First-principles data

In experiments on unstrained Cu3AsS4 (Pmn21), the smallest direct gap is 1.44 eV (optical and photocurrent spectra). Cu3AsS4 (P-43m) ((111)-plane biaxial strain: +2%) was studied in HSE (remark: doubtful), where its theoretical direct band gap equals 0.784 eV.
Within MN15, SnPbGe2Si8 (P1) ((010)-plane biaxial strain: -1.2%) is found to have a theoretical direct band gap of 2.145 eV.
Measurements on Ga2O3 (C2/m) find a smallest direct gap of 4.9 eV (β, ARPES). beta-Ga2O3 (C2/m) was studied in HSE, where its theoretical direct band gap equals 4.206 eV.
In the lab, InGaP2 (alloy, F-43m) shows a band gap of 1.9 eV (295 K). InGaP2 (P3m1) was studied in DSH, where its theoretical direct band gap equals 1.541 eV.
Sn2Pb2S2TeSe (Pm) (+2.4% uniaxial deformation along [100], cell otherwise fixed) was studied in HSE, where its theoretical direct band gap equals 1.358 eV.
Within WC, Rb2AgInF6 (Fm-3m) is found to have a theoretical direct band gap of 1.857 eV.
Within DD-PBE0, H5NBr2 (Imm2) is found to have a theoretical direct band gap of 7.423 eV.
Sc2InGaO6 (P-3m1) was studied in HSE, where its theoretical direct band gap equals 3.793 eV.
Within optPBE-vdW, RuIn3 (P42/mnm) is found to have a theoretical direct band gap of 0.564 eV.
NO2 (P-1) was studied in HSE06+D3, where its theoretical direct band gap equals 4.327 eV.
Zn4SnGeO8 (F-43m) was studied in HSE, where its theoretical direct band gap equals 2.879 eV.
Within HSEsol, MgCdS2 (P4/mmm) (using the MgCdSe2 cell parameters) is found to have a theoretical direct band gap of 1.944 eV.
NbPtGa (F-43m) (+2% uniaxial deformation along [001], cell otherwise fixed) was studied in HSE, where its theoretical direct band gap equals 0.968 eV.
Within HSE, LiZn2AlSe4 (I-4) is found to have a theoretical direct band gap of 3.061 eV and a hole effective mass mh* harmonically averaged over directions of 0.428 mₑ.
Au2SnBr6 (R-3) (external pressure of 4 GPa) was studied in HSE06+D3, where its theoretical direct band gap equals 1.442 eV.
BeAg2GeTe3Se (P1) (using the BeAg2SnTe3Se cell parameters) was studied in HSE, where its theoretical direct band gap equals 1.184 eV.
When unstrained Nb2O5 (orthorhombic, Pbam) is measured, the band gap is 3.5 eV. Within DFT-LDA, R-Nb2O5 (C2/m) (+5.4% [010]/[001] shear strain) is found to have a theoretical direct band gap of 2.831 eV.
Within r²SCAN, Zn2SSe (P3m1) is found to have a theoretical direct band gap of 2.093 eV.
Cd3STe2 (Imm2) was studied in WC, where its theoretical direct band gap equals 0.391 eV.
Within HSE, BaCF (C2/m) is found to have a theoretical direct band gap of 4.749 eV.
MgBeGe2P4 (I-4) was studied in HSE, where its theoretical direct band gap equals 2.001 eV.
Measurements on AgAlS2 (I-42d) at ambient pressure find a band gap of 3.13 eV (single crystal, room-temperature gap). AgAlS2 (P-4m2) (external pressure of 1 GPa) was studied in r²SCANh, where its theoretical direct band gap equals 2.804 eV.
SrGeF6 (Fm-3m) ((111)-plane biaxial strain: -1.2%) was studied in HSE, where its theoretical direct band gap equals 8.703 eV, its elastic strain energy equals 0.657 meV/atom and its ⟨σ∥⟩ (tension positive) equals -0.468 GPa.
LiHfNO (P-6m2) was studied in HSE, where its theoretical direct band gap equals 2.816 eV.
Within DD-RSH-CAM, AlBF4 (I-42m) is found to have a theoretical direct band gap of 7.105 eV.
Within HSE, TlAlPAs (Cm) (using the InAlPAs cell parameters) is found to have a theoretical direct band gap of 1.031 eV.
Within AM05, MgGaTlSe2Te2 (C2) is found to have a theoretical direct band gap of 0.399 eV.
Within DD-RSH-CAM+SOC, Li2CaBr4 (C2/m) is found to have a theoretical direct band gap of 7.583 eV.
As measured, CuInS2 (I-42d) has a band gap of 1.53 eV (chalcopyrite). Within PBEsol0, chalcopyrite CuInS2 (I-42d) is found to have a theoretical direct band gap of 1.780 eV.
In the lab, unstrained SnSe (orthorhombic (GeS-type, Pnma)) shows a smallest direct gap of 1.07 eV (single crystal, 20 K, photoreflectance). Within HSE, SnSe (P3m1) ((0001)-plane biaxial strain: +1.2%) (remark: doubtful) is found to have a theoretical direct band gap of 1.600 eV.
Experiment gives Al2O3 (R-3c) a band gap of 8.8 eV. θ-Al2O3 (C2/m) was studied in HSE, where its theoretical direct band gap equals 6.876 eV.
Within HISS, In3AlP3Sb (R3m) is found to have a theoretical direct band gap of 1.273 eV.